Crystal & Space group & Case & Method & Remark & Result & measured \\
\hline
Ag₄V₂O₇ & Pbca & - & PBE0 & it relaxed far from the starting structure & formation enthalpy -1.39 eV per atom & - \\
Ni2HfGa & Fm-3m & - & r2SCAN0 & - & a-axis lattice constant 6.003 Å & a = 6.045 Å (diffraction) \\
beta-Na₂S₂ & P6₃/mmc & - & r2SCANh & - & theoretical energy band gap 2.28 eV & - \\
rock-salt MgS & Fm-3m & - & BEEF-vdW & - & theoretical smallest valence-to-conduction band separation at the same k-point 3.78 eV & - \\
alpha-BiB₃O₆ & - & - & r2SCAN+D3 & - & formation enthalpy -2.31 eV per atom & - \\
vacancy-ordered double perovskite Rb₂SnBr₆ & Fm3̄m & - & DFT (r2SCAN) & - & cohesive energy 2.80 eV per atom & - \\
KSbSe₂ & P1̄ & on the r2SCAN+rVV10 structure & DD-r2SCANH with spin-orbit coupling & - & theoretical energy band gap 2.38 eV & - \\
UB4 & P4/mbm & - & r2SCAN-L & - & m_spin(U) 0.00 μ_B & - \\
PbCrO4 & P21/c & - & vdW-DF3-opt2 & - & a-axis lattice constant 6.808 Å; b-axis length 7.441 Å; lattice parameter c 8.729 Å; crystallographic angle β 127.28 degrees & b = 7.41, c = 6.779 Å (monazite-type monoclinic, 300 K, P21/n setting, powder XRD, on the paper's own axes) \\
η-AuSn₄ & Ccce & - & HSE06+D3 & - & formation enthalpy -0.08 eV per atom & AuSn4 (η, Aea2): formation enthalpy -38.7 kJ/mol (273 K) \\
ZrSeS & P3m1 & - & DFT (r2SCAN) & - & cohesive energy 5.40 eV per atom & - \\
Mn3Ta2O8 & I41/a & - & optB88-vdW & in its own antiferromagnetic order & magnetization M 0.00 Bohr magnetons per atom & - \\
cubic KZnF₃ & - & - & r2SCAN+D4 & - & formation enthalpy -2.85 eV per atom & - \\
trirutile-type NiTa₂O₆ & - & - & r2SCAN+rVV10 & - & a-axis lattice constant 4.712 Å; lattice parameter c 9.071 Å & a = 4.7, c = 9.1 Å (trirutile) \\
cubic SiAs₂ & - & - & DFT (r2SCAN) & - & formation enthalpy 0.03 eV per atom & SiAs2 (Pbam): formation enthalpy -11.1 kJ/mol (298 K, direct synthesis drop calorimetry) \\
zinc-blende HgSe & F-43m & - & revPBE & - & a-axis lattice constant 6.328 Å & a = 6.09 Å (cubic) \\
antifluorite Rb₂O & - & - & LAK & - & a-axis lattice constant 6.764 Å & a = 6.742 Å (cubic) \\
VMoO5 & P4/n & - & r2SCAN+rVV10 & - & cohesive energy 5.94 eV per atom & - \\
GdB₆ & Pm3̄m & - & B3LYP & - & volume per atom 9.9 Å³/atom & volume 9.93 Å³/atom (diffraction) \\
rhodochrosite (MnCO3) & R-3c & - & DFT (PBE) & - & a-axis lattice constant 4.811 Å; lattice parameter c 15.856 Å & a = 4.769, c = 15.654 Å (rhodochrosite, natural crystal, about 91 mol% MnCO3 with Fe, Mg, Ca) \\
orthorhombic Mo₂C & - & - & BLYP & - & a-axis lattice constant 4.788 Å; b-axis length 6.149 Å; lattice parameter c 5.300 Å & a = 4.733, b = 6.029, c = 5.205 Å (orthorhombic beta phase, 300 K, Pbcn setting, powder XRD, on the paper's own axes) \\
antifluorite Mg₂Ge & - & - & PBE+D3 & - & incompressibility 55 GPa & bulk modulus 54.6 GPa (single crystal, from measured single-crystal elastic constants) \\
Zr₂Co & I4/mcm & - & BLYP & - & a-axis lattice constant 6.374 Å; lattice parameter c 5.671 Å & a = 6.36, c = 5.509 Å (polycrystal, powder XRD) \\
monoclinic Cu2GeS3 & Cc & on the r2SCAN structure & LC-ωPBE & - & theoretical energy band gap 5.86 eV & band gap 1.65 eV (powder, 295 K, quantum-efficiency edge) \\
2D layered perovskite Cs₃Sb₂I₉ & - & - & vdW-DF-cx & - & theoretical smallest valence-to-conduction band separation at the same k-point 1.38 eV & - \\
LuNi₂B₂C & I4/mmm & - & DFT (r2SCAN) & - & a-axis lattice constant 3.446 Å; lattice parameter c 10.537 Å & a = 3.464, c = 10.631 Å (diffraction) \\
rock-salt NaBr & - & - & r2SCAN+D4 & - & maximum Gamma-point phonon wavenumber with the LO-TO correction 210 cm^-1; long-wavelength LO phonon frequency ωLO 210 cm^-1 & zone-centre LO phonon 207 cm⁻¹ \\
Li3Al2 & R-3m & - & vdW-DF2 & - & a-axis lattice constant 4.484 Å; lattice parameter c 14.105 Å & a = 4.482, c = 14.18 Å (powder X-ray diffraction) \\
ilmenite (FeTiO₃) & - & - & HSEsol & - & volume per atom 10.2 Å³/atom & volume 10.53 Å³/atom (diffraction) \\
wurtzite-derived Zn₂PN₃ & - & on the r2SCAN structure & LC-ωPBE & - & theoretical smallest valence-to-conduction band separation at the same k-point 10.49 eV & - \\
Yb₂CdS₄ & Fd3̄m & - & OFR2 & - & formation enthalpy -1.52 eV per atom & - \\
cyanospinel K₂Hg(CN)₄ & - & - & HSEsol & - & shear modulus of a randomly oriented polycrystal 3.67 GPa; isotropic Young's modulus 10.3 GPa; isotropic Poisson ratio ν 0.396; elastic constant C11 22.9 GPa; elastic constant C12 13.3 GPa; elastic constant C13 13.3 GPa & - \\